Computed values

At the rMS-RPBEl level, KNa4I5 (R-3m) shows a mean electron mass of 0.33 electron masses. According to mBEEF, Cd3Sn3S4Se2 (P3m1) has a theoretical band gap of 0.00 eV. According to SOGGA11-X, CdZn₂Te₃ (Cmc2₁, no. 36) has a volume of 31.4 Å³ per atom. At the PET-OMAD-S (machine-learned potential) level, Sc₃B₄ (Immm, no. 71) shows a shear modulus (Hill average) of 101.7 GPa, a Young's modulus (Hill average) of 242.1 GPa, a Poisson's ratio (Hill average) of 0.190, a longitudinal speed of sound in a polycrystal of 8.582 km/s, a transverse speed of sound in a polycrystal of 5.309 km/s and an elastic Debye temperature of 767.6 K. At the DFT (r2SCAN) level, AlIrRuHf (F4̄3m, no. 216) (+2% strain along [111], no Poisson relaxation) (remark: doubtful: the gap is so narrow that the bands may be crossed or inverted) shows a theoretical smallest direct gap of 0.118 eV. At the CAM-B3LYP level, ordered In₀.₄Al₀.₆As (I4̄m2, no. 119) (P = 1 GPa) shows a theoretical band gap of 4.20 eV. At the PBEsol+SOC level, CaIrRhO6 (P312) (remark: doubtful) shows a density of states within about 0.2 eV of the Fermi level of 0.843 states/eV per atom, a largest spin moment on one atom of 0.236 μB and a largest orbital moment on one atom, in size of 0.022 μB. At the GAM level, Ni₂TiGe (P6₃/mmc, no. 194) shows a volume of 13.1 Å³ per atom. According to hybrid DFT (HSE06), α-Ti (biaxial ε∥ = -1.2%, (101̄0) plane) has a volume of 17.0 Å³ per atom. Experiment gives unstrained Ti (P63/mmc) a volume of 17.66 Å³/atom (diffraction). According to r²SCAN+rVV10, Ga₂Sc₂La (I4/mmm, no. 139) has a volume of 23.9 Å³ per atom. According to OFR2, T′-La2CuO4 (I4/mmm) (+2% biaxial strain in the (110) plane) has a density of states within about 0.2 eV of the Fermi level of 0.116 states/eV per atom. At the PET-OMat-S (machine-learned potential) level, Mo₃TaNb₂ (P4mm, no. 99) shows a volume of 16.9 Å³ per atom. At the DFT (LDA) level, ZrHfCa₂Sb₂P₂ (P2/m, no. 10) (remark: doubtful: it includes the strain energy of another functional's geometry) shows an energy of mixing from Ca2HfZrSb4 and Ca2HfZrP4 in the P2/m structure of 112.1 meV/atom. At the DFT (r2SCAN) level, YCaSeS (R3m, no. 160) ([0001]–[11̄00] shear strain: +3.6%) shows a density of states within about 0.2 eV of the Fermi level of 0.351 states/eV per atom, a mean Fermi velocity of 6.235 10⁵ m/s, an energy relative to the unstrained cell of 5.932 meV/atom and a shear stress of 2.293 GPa. According to DFT (PBEsol), Ba4CaTe5 (I4/mmm) (remark: without LO-TO splitting) has a top optical phonon of 165 cm⁻¹. At the hybrid DFT (HSE06) level, Co3Zn (P4/mmm) (remark: without LO-TO splitting) shows a top optical phonon of 279 cm⁻¹. At the WC level, TaIrRhIn (I-4m2) (on the lattice of ZrIrRhIn) shows a density of states within about 0.2 eV of the Fermi level of 0.909 states/eV per atom and a mean Fermi velocity of 2.301 10⁵ m/s. At the rMS-RPBEl level, CaRh2GaSi (I4mm) shows a density of states within about 0.2 eV of the Fermi level of 0.400 states/eV per atom. At the DFT (r2SCAN) level, ScRbO₂ (I4̄2d, no. 122) shows a volume of 19.1 Å³ per atom. In experiments on ScRbO2 (P63/mmc), the volume is 14.63 Å³/atom (diffraction). At the EAM (force field) level, CuPt₂W (P4/mmm, no. 123) shows a shear modulus (Hill average) of 47.88 GPa, a Young's modulus (Hill average) of 132.4 GPa, an elastic constant C11 of 291.3 GPa, an elastic constant C12 of 104.4 GPa, an elastic constant C13 of 170.7 GPa and an elastic constant C33 of 216.3 GPa. According to hybrid DFT (HSE06), FeSi (P6/mmm, no. 191) has a density of states within about 0.2 eV of the Fermi level of 0.329 states/eV per atom and a largest spin moment on one atom of 2.619 μB. According to PET-MAD-S 1.6 (machine-learned potential), Zr₃N₂ (R3m, no. 160) has an energy of formation of -1.55 eV per atom. According to MS1, TaIrCoAl (R3m) has a net moment of 0.00 μB per atom. At the DFT (r2SCAN) level, InCuGeTe₃Se (P1, no. 1) shows a density of 5.681 g/cm³, a mean distance to the nearest neighbour of 2.537 Å, a lattice constant a of 5.876 Å, a lattice constant b of 5.917 Å, a lattice constant c of 7.245 Å and a mean distance from the Ge site to its 4 nearest neighbours of 2.574 Å.